Computed values

HSE06 hybrid DFT gives LaNaTe2 (P-3m1) a theoretical band gap of 2.05 eV.
MACE-MPA-0 (machine-learned potential) predicts that Cu3ScMg2 (P4/mmm) (constrained to the Mg2ScPd3 lattice) (remark: without LO-TO splitting) has a highest optical phonon frequency at Γ of 239 1/cm.
PBE0 gives GaLaOSe2 (Aem2) a theoretical smallest direct gap of 2.780 eV.
HSE06 hybrid DFT predicts that FeK2GeTe4 (I-42m) (uniaxial strain ε = +0.5% along [001]) has a theoretical band gap of 0.99 eV.
OFR2 gives CuNi7 (Fm-3m) (constrained to the Ni7Ag lattice) a mean density of states in a window of roughly ±0.2 eV centred on EF of 1.326 states/eV per atom, a spin polarisation in the vicinity of the Fermi level of -74.18 % and a maximum spin magnetic moment on a single atom of 0.634 Bohr magnetons.
DFT (PBEsol) predicts that Cu2AuMg3 (P-3m1) has a formation enthalpy of -0.25 eV/atom.
r2SCAN meta-GGA predicts that TiZnGe (P-6m2) has a formation enthalpy of -0.22 eV/atom.
TPSS gives ordered Mo0.5W1.5Nb (P4/mmm) a mean density of states in a window of roughly ±0.2 eV centred on EF of 0.419 states/eV per atom.
r²SCAN+rVV10 gives Al5P3BiSb (R3m) ([1-100], [0001] shear strain component = +5.4%) a mean density of states in a window of roughly ±0.2 eV centred on EF of 0.056 states/eV per atom.
HSE06 hybrid DFT predicts that GaBiF6 (R-3) (biaxially strained by +1% in the (11-20) plane) has a lowest Γ-point phonon frequency excluding acoustic modes (imaginary reported as negative) of 65.53 1/cm.
HSE06 hybrid DFT gives Zn3Hg3Cd2Te8 (P3m1) a theoretical band gap of 0.77 eV.
PET-OMAD-S (machine-learned potential) gives AlAgZr2 (P4/mmm) a formation enthalpy of -0.29 eV/atom.
DFT (PBEsol) predicts that PtSe (R3m) has a cell volume per atom of 18.8 A^3/atom.
DFT (PBEsol) predicts that InTe (Fm-3m) has a cell volume per atom of 29.2 A^3/atom. Measurements on it find a volume of 29.22 Å³/atom (diffraction).
DFT (PBEsol) predicts that La2ScSn2 (Immm) (on the lattice of La2ScGe2) has a mean density of states in a window of roughly ±0.2 eV centred on EF of 0.956 states/eV per atom, an isotropically averaged Drude plasma energy of 2.676 eV and a bulk resistivity × MFP, directional mean of 20.88 10⁻¹⁶ Ω m².
SevenNet-l3i5 (machine-learned potential) gives Ag3Pt2La (P6/mmm) a formation enthalpy of -0.39 eV/atom.
optB88-vdW gives WV (Fd-3m) a mean density of states in a window of roughly ±0.2 eV centred on EF of 0.891 states/eV per atom and a mean Fermi speed of 5.223 10⁵ m/s.
HSE06 hybrid DFT gives cubic Al3Zr (constrained to the ZrPt3 lattice) a mean density of states in a window of roughly ±0.2 eV centred on EF of 0.435 states/eV per atom and a mean Fermi speed of 7.411 10⁵ m/s.
HSE06 hybrid DFT predicts that ZnGeO3 (Amm2) (+2.4% uniaxial strain along [010], other dimensions held) has a theoretical band gap of 3.30 eV.
SOGGA11-X gives Ag2TeI4 (I4/m) (biaxially strained by +1.6% in the (100) plane) a theoretical band gap of 4.05 eV.
DFT (PBEsol) predicts that ordered Mg0.5Zn0.5Se (Pna2_1) has a static dielectric constant ε0 of 8.6.
r2SCAN meta-GGA gives GaZr4SiC2 (P-6m2) a formation enthalpy of -0.87 eV/atom.
B3PW91 gives HfMnO3 (R-3) a theoretical band gap of 5.12 eV.
HSE06 hybrid DFT predicts that Co2ZrLa (P4/mmm) has an incompressibility of 109 GPa.
PBEsol+D3 predicts that CaS3 (Aea2) has an average electron effective mass of 0.61 m_e.
optPBE-vdW gives Ga3In2As4Sb (Cm) a cell volume per atom of 27.6 A^3/atom.
DFT (PBEsol) gives GaBiO3 (Cm) (at 12 GPa) (remark: without LO-TO splitting) a highest optical phonon frequency at Γ of 692 1/cm.
HSE06 hybrid DFT gives IrNiCuAl (F-43m) a mean density of states in a window of roughly ±0.2 eV centred on EF of 0.313 states/eV per atom and a mean Fermi speed of 6.439 10⁵ m/s.
WC gives PdRbCsH4 (Pmmm) (remark: without LO-TO splitting) a highest optical phonon frequency at Γ of 1831 1/cm.
DFT-LDA predicts that TaNa2FrO4 (I-42m) has a formation enthalpy of -2.46 eV/atom.
DFT (PBEsol) predicts that Fe2CrCSn (P4/mmm) (uniaxial strain ε = -1.5% along [001]) has a cell volume per atom of 11.3 A^3/atom.
HSE06+D3 gives HfS2 (R-3m) (at 1.5 GPa) a theoretical band gap of 1.58 eV. In experiments on HfS2 (P-3m1) at ambient pressure, the band gap is 2.02 eV (300 K, transmittance and thermoreflectance).